monoclinic calcium iridium gallium oxide Ca₂IrGaO₆ (C2/m), biaxial ε∥ = +1.5%, (010) plane by r2SCAN meta-GGA -> lattice constant a 9.537 Å, lattice constant b 5.347 Å, lattice constant c 5.568 Å, density 6.301 g/cm³, mean distance to the nearest neighbour 2.050 Å, shortest distance from Ir to its first shell of neighbours 1.974 Å
C20H17ClN2O4 (P1), at 2 GPa by HSE06+D3 -> lattice constant a 5.242 Å, lattice constant b 8.846 Å, lattice constant c 9.100 Å, density 1.646 g/cm³, mean distance to the nearest neighbour 1.157 Å, shortest distance from H to its first shell of neighbours 1.028 Å [measured: C20H17ClN2O4 (P1): a = 5.711, b = 9.011, c = 9.451 Å (single crystal, 296 K, single-crystal X-ray diffraction, on the paper's own axes)]
LaCuO3 (R-3c), -0.5% biaxial strain in the (0001) plane by r2SCAN meta-GGA -> lattice constant a 5.466 Å, lattice constant c 13.23 Å, density 7.292 g/cm³, mean distance to the nearest neighbour 2.048 Å, shortest distance from La to its first shell of neighbours 2.472 Å, longest distance from La to its first shell of neighbours 2.724 Å [measured: unstrained LaCuO3 (R-3c): a = 5.499, c = 13.217 Å (diffraction)]
hexagonal tin telluride SnTe₂ (P6₃mc) by r2SCAN+D3(BJ) -> lattice constant a 4.153 Å, lattice constant c 12.74 Å, density 6.526 g/cm³, mean distance to the nearest neighbour 2.964 Å, shortest distance from Sn to its first shell of neighbours 2.960 Å, longest distance from Sn to its first shell of neighbours 2.972 Å
trigonal BaSi₂ (P-3m1) by r2SCAN meta-GGA -> lattice constant a 4.053 Å, lattice constant c 5.376 Å, density 4.201 g/cm³, mean distance to the nearest neighbour 2.730 Å, shortest distance from Si to its first shell of neighbours 2.439 Å, longest distance from Si to its first shell of neighbours 2.439 Å [measured: a = 4.061, c = 5.293 Å (polycrystal, powder XRD), density = 4.26 g/cm³ (high-pressure form, EuGe2 type)]
orthorhombic molybdenum cobalt nickel silicide MoCoNi₂Si₅ (Imm2) by r2SCAN meta-GGA -> lattice constant a 3.789 Å, lattice constant b 3.791 Å, lattice constant c 16.67 Å, density 5.723 g/cm³, mean distance to the nearest neighbour 2.314 Å, shortest distance from Co to its first shell of neighbours 2.294 Å
orthorhombic intermetallic AuCuZn₂ (Pmmn) by r2SCAN meta-GGA -> lattice constant a 4.408 Å, lattice constant b 5.582 Å, lattice constant c 4.582 Å, density 11.53 g/cm³, mean distance to the nearest neighbour 2.665 Å, shortest distance from Zn to its first shell of neighbours 2.664 Å
C10H8I2N2Pt (C2/c), at 6 GPa by r2SCAN+D3(BJ) -> lattice constant a 16.02 Å, lattice constant b 9.355 Å, lattice constant c 6.585 Å, density 4.252 g/cm³, mean distance to the nearest neighbour 1.295 Å, shortest distance from N to its first shell of neighbours 1.336 Å
triclinic C₁₈H₁₆N₄O₂ (P-1), 6 GPa by r2SCAN+D3(BJ) -> lattice constant a 4.916 Å, lattice constant b 6.496 Å, lattice constant c 9.561 Å, density 1.842 g/cm³, mean distance to the nearest neighbour 1.151 Å, shortest distance from H to its first shell of neighbours 1.075 Å [measured: C18H16N4O2 (P-1): a = 5.416, b = 7.29, c = 10.426 Å (single crystal, 293 K, single-crystal X-ray diffraction, on the paper's own axes)]
orthorhombic intermetallic MnFe₁₄Al (Cmmm), [001] axis strained uniaxially by +0.5% by DFT (PBEsol) -> lattice constant a 5.583 Å, lattice constant b 7.911 Å, lattice constant c 7.946 Å, density 8.174 g/cm³, mean distance to the nearest neighbour 2.408 Å, shortest distance from Al to its first shell of neighbours 2.421 Å
triclinic C₁₈H₁₄O₂Se₂ (P-1), 4 GPa by r2SCAN+D3(BJ) -> lattice constant a 3.551 Å, lattice constant b 9.593 Å, lattice constant c 10.05 Å, density 2.190 g/cm³, mean distance to the nearest neighbour 1.171 Å, shortest distance from Se to its first shell of neighbours 1.857 Å
trigonal intermetallic Zn₃PrBi₂ (P-3m1) by DFT (PBEsol) -> lattice constant a 4.916 Å, lattice constant c 6.429 Å, density 9.318 g/cm³, mean distance to the nearest neighbour 2.961 Å, shortest distance from Zn to its first shell of neighbours 2.854 Å, longest distance from Zn to its first shell of neighbours 3.449 Å
tetragonal intermetallic Ni₁₂In₂AlGa (I4/mmm), biaxial ε∥ = -0.8%, (001) plane by DFT (PBEsol) -> lattice constant a 5.080 Å, lattice constant c 14.46 Å, density 9.175 g/cm³, mean distance to the nearest neighbour 2.490 Å, shortest distance from Ga to its first shell of neighbours 2.474 Å, longest distance from Ga to its first shell of neighbours 2.540 Å
rhombohedral HgSbAs (R3m) by rev-vdW-DF2 -> lattice constant a 3.914 Å, lattice constant c 19.51 Å, density 7.647 g/cm³, mean distance to the nearest neighbour 2.904 Å, shortest distance from Hg to another atom 3.261 Å
orthorhombic calcium tin oxide Ca₂SnO₄ (Pbam), biaxial ε∥ = -1.5%, (001) plane by HSE06 hybrid DFT -> lattice constant a 5.660 Å, lattice constant b 9.610 Å, lattice constant c 3.296 Å, density 4.870 g/cm³, mean distance to the nearest neighbour 2.138 Å, shortest distance from Ca to its first shell of neighbours 2.327 Å [measured: Ca2SnO4 (orthorhombic Pb2PtO4-type, Pbam): a = 5.75, b = 9.699, c = 3.266 Å (powder XRD, on the paper's own axes)]
rhombohedral lead tin magnesium telluride Pb₃SnMgTe₅ (R3m) by r2SCAN meta-GGA -> lattice constant a 4.516 Å, lattice constant c 55.55 Å, density 7.122 g/cm³, mean distance to the nearest neighbour 3.166 Å, shortest distance from Mg to its first shell of neighbours 3.027 Å, longest distance from Mg to its first shell of neighbours 3.076 Å
monoclinic C₆H₁₄O₅ (C2), 6 GPa by r2SCAN+D3(BJ) (remark: doubtful) -> lattice constant a 10.29 Å, change in volume -16.83 % [measured: C6H14O5 (C2): a = 10.675, b = 7.35, c = 5.197 Å (on the paper's own axes)]
hexagonal intermetallic Hf₂Zr₂Al₃ (P6/mmm), biaxial ε∥ = +2%, (0001) plane by r2SCAN meta-GGA -> lattice constant a 5.486 Å, lattice constant c 5.361 Å, density 7.371 g/cm³, mean distance to the nearest neighbour 2.808 Å, shortest distance from Al to its first shell of neighbours 2.743 Å, longest distance from Al to its first shell of neighbours 3.114 Å
hexagonal intermetallic Ag₁₂Al₅Zn (P-62m) by r2SCAN meta-GGA (remark: doubtful: the k-mesh, or the interpolation on it, may be too coarse) -> lattice constant a 7.714 Å, lattice constant c 5.721 Å
monoclinic Pb₄SSe₂Te (C2/m), biaxial ε∥ = +0.75%, (001) plane by r2SCAN meta-GGA -> lattice constant a 14.71 Å, lattice constant b 4.429 Å, lattice constant c 7.543 Å, density 7.859 g/cm³, mean distance to the nearest neighbour 3.079 Å, shortest distance from S to its first shell of neighbours 3.042 Å
trigonal Ga₃Se₂S (P3m1) by HSE06+D3 -> lattice constant a 3.704 Å, lattice constant c 24.38 Å, density 4.577 g/cm³, mean distance to the nearest neighbour 2.416 Å, shortest distance from S to its first shell of neighbours 2.364 Å, longest distance from S to its first shell of neighbours 2.364 Å
IrCuAl2 (Cmme) by r2SCAN meta-GGA -> lattice constant a 5.070 Å, lattice constant b 8.055 Å, lattice constant c 5.206 Å, density 9.677 g/cm³, mean distance to the nearest neighbour 2.542 Å [measured: a = 5.065 Å (X-ray powder diffraction, on the paper's own axes)]
tetragonal intermetallic ZrIr₈ (I4/mmm) by r2SCAN meta-GGA -> lattice constant a 8.293 Å, lattice constant c 3.902 Å, density 20.16 g/cm³, mean distance to the nearest neighbour 2.731 Å
In3Al2P3As2 (R3m), -3.6% biaxial strain in the (0001) plane by HSE06 hybrid DFT -> lattice constant a 3.962 Å, lattice constant c 51.40 Å, density 4.572 g/cm³, mean distance to the nearest neighbour 2.448 Å, shortest distance from As to its first shell of neighbours 2.438 Å, longest distance from As to its first shell of neighbours 2.608 Å